When the tetragonal Ta$_{6}$WMo(100) surface [I4/mmm] (thickness t = 4.6 Å) is calculated with SevenNet-l3i5 (machine-learned potential), the specific surface energy is 1.89 J/m². When the (001) surface of Sc3Ag2Ga4 [C2/m] (7.3 Å film) is calculated with HSE06 hybrid DFT, the theoretical E$_{gap}$ is 0.00 eV. We ran HSE06 hybrid DFT on cubic Ti$_{4}$Ru$_{8}$Sn$_{3}$Ge [Pm-3m] and found that its theoretical E$_{gap}$ is 0.73 eV. When orthorhombic Ta$_{6}$NbWC$_{4}$N$_{4}$ [Fmm2] is calculated with HSE06 hybrid DFT (remark: doubtful: it includes the strain energy of another functional's geometry), the formation energy per atom is -0.75 eV atom⁻¹. We ran DFT (PBEsol) on BaAg12 [C2/m] (remark: doubtful) and found that its DOS near E$_{F}$ (about ±0.4 eV) is 0.274 states/eV per atom. We ran r2SCAN meta-GGA on gallium at the platinum position ($\mathrm{Ga_{Pt}}$) (next to 3 Pt and 3 Te) in monoclinic Pt$_{2}$Te$_{3}$ [C2/m] (1 out of 12) and found that its ΔE$_{sub}$ is 0.88 eV. We ran DFT-LDA on the orthorhombic Y$_{2}$Ni$_{3}$B$_{6}$(010) surface [Cmmm] (thickness t = 8.6 Å) and found that its electron work function is 3.43 eV. We ran HSE12 on the monoclinic Sc$_{3}$NO$_{3}$(010) surface [P2$_{1}$/m] (thickness t = 6.3 Å) and found that its E$_{vac}$ − E$_{CBM}$ is 1.71 eV. When a neutral vacancy on the carbon sublattice ($\mathrm{V_{C}}$) in tetragonal Ge$_{4}$SiC [I-4m2] (30-atom simulation cell) is calculated with MVS, the DOS near E$_{F}$ (about ±0.4 eV) is 0.191 states/eV per atom. We ran DFT (PBEsol) on neutral interstitial hydrogen ($\mathrm{H_{i}}$) in tetragonal WMn$_{2}$Pt$_{9}$ [P4/mmm] (24-atom simulation cell) and found that its DOS near E$_{F}$ (about ±0.4 eV) is 0.683 states/eV per atom, its spin polarisation near the Fermi level is 24.74 %, its cell spin magnetic moment is 19.61 Bohr magnetons and its largest local magnetic moment (spin contribution) is 3.862 Bohr magnetons. We ran DFT (PBEsol) on neutral antisite aluminum on the nickel sublattice ($\mathrm{Al_{Ni}}$) (site 2 of 3) in monoclinic Rh$_{2}$Ni$_{5}$Al$_{7}$ [P2/m] (28-atom simulation cell) and found that its DOS near E$_{F}$ (about ±0.4 eV) is 0.398 states/eV per atom. When the (010) surface of BiVO4 [Pbcn] (5.9 Å film) is calculated with DFT (PBEsol), the theoretical smallest direct gap is 2.747 eV. We ran DFT-LDA on wurtzite GaP [P63mc] and found that its theoretical smallest direct gap is 1.246 eV. Experimentally, GaP (P63mc) has a band gap of 2.19 eV (nanostructure, film, 10 K, photoluminescence excitation). When tantalum at the vanadium position ($\mathrm{Ta_{V}}$) in cubic VFe$_{4}$Au [F-43m] (1 out of 4) is calculated with DFT (PBEsol) (remark: doubtful), the DOS near E$_{F}$ (about ±0.4 eV) is 0.763 states/eV per atom, the spin polarisation near the Fermi level is -13.95 %, the cell spin magnetic moment is 24.59 Bohr magnetons and the largest local magnetic moment (spin contribution) is 1.852 Bohr magnetons. When a neutral H interstitial in Sc6ZnBi2 [P-62m] (27-atom cell, from the pure elements) is calculated with r2SCAN+SOC, the E$_{form}$ is -1.02 eV. When P substituting for Te in Ag2HgGeS3Te [Cm] (1 in 4) is calculated with MS1 (remark: doubtful: the moment doesn't fit the electron count, so bands are partly filled on this k-mesh), the cell spin magnetic moment is 0.883 Bohr magnetons and the largest local magnetic moment (spin contribution) is 0.139 Bohr magnetons. We ran SOGGA on trigonal B$_{3}$N$_{2}$As [P3m1] and found that its DOS near E$_{F}$ (about ±0.4 eV) is 0.089 states/eV per atom. We ran N12 on a neutral Hf-on-Mg antisite in MgHfNi4 [F-43m] (24-atom cell, from the pure elements) (remark: doubtful: it includes the strain energy of another functional's geometry) and found that its E$_{form}$ is -0.27 eV. When the (001) surface of Ca4Sn2N [I41/amd] (21.5 Å film) is calculated with HSE06 hybrid DFT, the DOS near E$_{F}$ (about ±0.2 eV) is 0.410 states/eV per atom. We ran PET-OMat-S (machine-learned potential) on the trigonal PtB(11-20) surface [P-3m1] (thickness t = 7.7 Å) and found that its specific surface energy is 1.59 J/m². We ran HSE06 hybrid DFT on the (11-20) surface of KLaS2 [R-3m] (8.5 Å film) and found that its specific surface energy is 0.66 J/m². We ran HSE06 hybrid DFT on a neutral vacancy on the aluminum sublattice ($\mathrm{V_{Al}}$) (site 2 of 2) in monoclinic Zn$_{3}$Al$_{2}$Sn$_{3}$N$_{8}$ [Pm] (32-atom simulation cell) and found that its DOS near E$_{F}$ (about ±0.4 eV) is 0.176 states/eV per atom. We ran r2SCAN+D3(BJ) on a neutral P vacancy (next to 2 Al and 2 In) in InAl7P3As5 [Cm] (48-atom cell) (remark: doubtful) and found that its cell spin magnetic moment is 0.333 Bohr magnetons and its largest local magnetic moment (spin contribution) is 0.038 Bohr magnetons. We ran optB86b-vdW on an atomically thin sheet of rhombohedral Th$_{2}$S$_{2}$SeH$_{2}$ [R-3m] (number of layers: 1) and found that its ionization potential is 7.30 eV.